First-principles data

Compound & Symmetry & Case & Method & Remark & Result & lab value \\
\hline
yttrium(III) nitride (YN) & P6$_3$/mmc, No. 194 & NiAs-type starting geometry & DFT-PBEsol & - & ΔH$_f$ -1.52 eV atom⁻¹ & YN (fcc, Fm-3m): formation enthalpy -71.5 kcal/mol, or -1.55 eV/atom (298 K) \\
Ti$_3$SrEu$_2$O$_9$ & P6$_3$/mmc, No. 194 & - & PBE+U & - & a-axis lattice constant 5.624 Å; lattice parameter c 13.87 Å & - \\
HfSiO4 & Pmmm & at 5 GPa & HSE06@PBE & - & calculated band gap E$_g$ 3.92 eV & HfSiO4 (amorphous) at ambient pressure: band gap 6.0 eV \\
PtAl$_2$ & I4/mcm, No. 140 & - & MACE-MPA-0 (machine-learned potential) & - & atomic volume 16.2 A^3/atom & PtAl2 (Fm-3m): volume 17.20 Å³/atom (diffraction) \\
MgCdSn2O6 & R3 & +3% biaxial strain in the (0001) plane & DFT-PBE & - & atomic volume 13.0 A^3/atom & - \\
δ-niobium(III) nitride & - & - & DFT (r2SCAN) & - & density of states within about 0.2 eV of the Fermi energy 0.439 states/eV per atom; ⟨v$_F$⟩ 8.767 10⁵ m/s & - \\
tetragonal strontium titanium trioxide & - & ε_[001] = -1.5%, uniaxial & PET-OMat-S (machine-learned potential) & - & strain energy per atom 2.171 meV/atom; uniaxial normal stress (compression negative) -3.738 GPa & - \\
LuGaO3 & P63cm & - & WC & - & calculated band gap E$_g$ 2.71 eV & - \\
HgCdO$_2$ & P4/mmm, No. 123 & ε_[100] = +2.25%, uniaxial & DFT-PBE & - & atomic volume 14.3 A^3/atom & unstrained HgCdO2 (C2/m): volume 15.04 Å³/atom (diffraction) \\
Sn$_2$TiSi$_3$O$_{12}$ & P2, No. 3 & under biaxial strain of -1% in the (100) plane & DFT-PBEsol & - & d$_{max}$ from Ti to its first coordination shell 1.806 Å; ε$_{zz}$ (z normal to the (100) plane) 0.335 % & - \\
Zn$_3$CdMg$_2$O$_6$ & Cm, No. 8 & ε_[001] = -1.5%, uniaxial & DFT (r2SCAN) & - & m$_e$* 0.25 m_0 & - \\
PtCuSb & F$\bar{4}$3m, No. 216 & - & DFT (r2SCAN) & - & min. optical phonon freq. at Γ (imag. as negative) 134.2 cm^-1 & - \\
CoNiAl & P3m1 & -2.25% biaxial strain in the (10-10) plane & DFT-PBEsol & - & lattice parameter c 5.713 Å; calculated density 7.199 g/cm³; average nearest-neighbour interatomic distance 2.414 Å; shortest Co nearest-neighbour distance 2.410 Å; d$_{max}$ from Co to its first coordination shell 2.626 Å; ε$_{zz}$ (z normal to the (10$\bar{1}$0) plane) 2.053 % & - \\
InY$_3$N$_4$ & C2/c, No. 15 & - & DFT-PBE & - & ΔH$_f$ -1.22 eV atom⁻¹ & - \\
Ti2MnSn & Fm-3m & - & DFT-PBE & doubtful & min. optical phonon freq. at Γ (imag. as negative) -37.65 cm^-1 & - \\
fluorite-type plumbous fluoride & - & - & DFT-PBE & - & min. optical phonon freq. at Γ (imag. as negative) 99.11 cm^-1 & - \\